Calculated properties

CdZnBe₂Se₄ (Pc) | r2SCAN+D3(BJ) | theoretical band gap 2.74 eV
AlScY₂O₆ (C2/m) | HSE06 | theoretical band gap 5.89 eV
Al₅P₄Sb (I-4) | HISS | theoretical band gap 2.34 eV
Mg₅CaSe₆ (C2/m), (100) in-plane biaxial strain of -1% | PBE0 | theoretical band gap 3.72 eV
GeSi₃ (P3m1), pressurized to 8 GPa | PBEsol (remark: doubtful: the gap is so narrow that the bands may be crossed or inverted) | theoretical band gap 0.11 eV
GePb₂Te₃ (P-3m1) | WC | theoretical band gap 0.49 eV
ScZnAsO (R-3m), on the lattice of YZnAsO | HISS | theoretical band gap 1.08 eV
LiNbO3-type MgTiO3 (R3c) | HSE06 | theoretical band gap 5.10 eV [lab value: MgTiO3 (geikielite, R-3): band gap 3.7 eV]
TiO2(B) (C2/m) | LDA | theoretical band gap 2.71 eV [lab value: band gap 3.0 eV (TiO2 (B), n-type)]
AgRbI₂O₆ (Pm), using the RbKI₂O₆ cell parameters | LDA | theoretical band gap 0.95 eV
Nb₄C₃ (I4/mmm), using the W₄C₃ cell parameters | HSE06 | theoretical band gap 0.00 eV
ZnZrMg (P4/nmm) | optB88-vdW | theoretical band gap 0.00 eV
Ag3Sn (P63/mmc) | HSEsol | theoretical band gap 0.00 eV [lab value: Ag3Sn (Pmmn): band gap 0 eV (a metal, no gap)]
FrRb2Ag3As2 (R-3m), on the lattice of FrRb2Ag3Sb2 | PBEsol | theoretical band gap 1.13 eV
Fe3Ir (Pm-3n) | r2SCAN+SOC | theoretical band gap 0.00 eV
LiK₂F₃ (C2/c) | TASK | theoretical band gap 9.81 eV
SnBaRb₂I₆ (R3) | r²SCAN | theoretical band gap 3.17 eV
SrGa4O7 (C2/c), +0.75% uniaxial strain along [010] | rev-vdW-DF2 | theoretical band gap 2.48 eV
discandium trisulfide (Sc₂S₃) (Pnma) | HISS | theoretical band gap 1.23 eV [lab value: Sc2S3 (Fddd): band gap 2.8 eV]
Bi₂Ba₂O₅ (Ima2) | HSE06 | theoretical band gap 2.74 eV
Ga₃Rh₂Ru (P4/mmm) | HSE06 | theoretical band gap 0.00 eV
Be5Zr (P6/mmm) | rSCAN | theoretical band gap 0.00 eV
PbGa₂BaO₆ (R-3) | HISS | theoretical band gap 4.71 eV
CaOF (C2/m) | N12 | theoretical band gap 4.02 eV
LaBaNO (R3m) | ωB97X | theoretical band gap 6.67 eV
NiAs-type baria, P63/mmc before relaxation | WC | theoretical band gap 2.45 eV [lab value: BaO (Fm-3m): band gap 3.95 eV]
BeSr₂N₂ (I4/mmm), using the Ca₂BeN₂ cell parameters | HSE06 | theoretical band gap 2.06 eV
In3Ga2N5 (I-4m2) | r2SCANh | theoretical band gap 1.05 eV
BiRu₂Mn (Immm) | HSE06 | theoretical band gap 0.00 eV
HfBaSb₂ (C2/m) | r²SCAN | theoretical band gap 0.00 eV
Al₃PtNbTi (Amm2) | HSE06 | theoretical band gap 0.00 eV
Sn₂PtFeNb₂ (I-42d), (100) in-plane biaxial strain of -3% | r2SCANh | theoretical band gap 1.05 eV